Computed values

formula & symmetry & system & theory & remark & result & experimental value \\
\hline
PtMo$_2$Ta & #131 & - & PET-MAD-S 1.6 (machine-learned potential) & - & formation energy per atom -0.22 eV/atom & - \\
CsCl-type ZnY & - & (001) biaxial strain, ε = -1% & GGA-PBEsol & - & phonon contribution to the basal-plane electrical resistivity at 300 K 71.73 μΩ-cm; phonon contribution to the c-axis resistivity at 300 K 58.00 μΩ-cm; λ$_e$-ph 0.813; mean free path of electrons at 300 K 1.933 nm & unstrained ZnY (β' (ordered beta-brass type), Pm-3m): resistivity 30 μΩ cm (single crystal, 298 K, approximate value) \\
beta-AlCo & - & uniaxial strain ε = +2.25% along [110] & GGA-PBE & - & volume per atom 11.6 Å³ per atom & - \\
WC-type VN & #187 & - & GGA-PBEsol & - & ρλ figure of merit for c-axis transport 55.94 10⁻¹⁶ Ω m² & - \\
MgSr$_3$O$_4$ & #221 & - & PET-OMAD-S+D3(BJ) (machine-learned potential) & doubtful: the cell and its end members may not have kept one structure & enthalpy of mixing ΔH$_{mix}$ from the Fm$\bar{3}$m end members SrO and MgO 216.0 meV/atom & - \\
AlRu$_2$Nb & #225 & P = 3 GPa & LDA & - & volume per atom 13.9 Å³ per atom & AlRu2Nb (Fm-3m) at ambient pressure: volume 14.43 Å³/atom (diffraction) \\
ordered In$_{0.5}$Al$_{0.5}$N & #166 & (0001) biaxial strain, ε = +2% & GGA-PBEsol & - & transverse wave speed c$_T$ in a polycrystalline solid 4.242 km/s; θ$_D$ from the mean sound velocity 634.2 K & - \\
NbTaSi & #156 & - & r²SCAN & - & formation energy per atom -0.05 eV/atom & - \\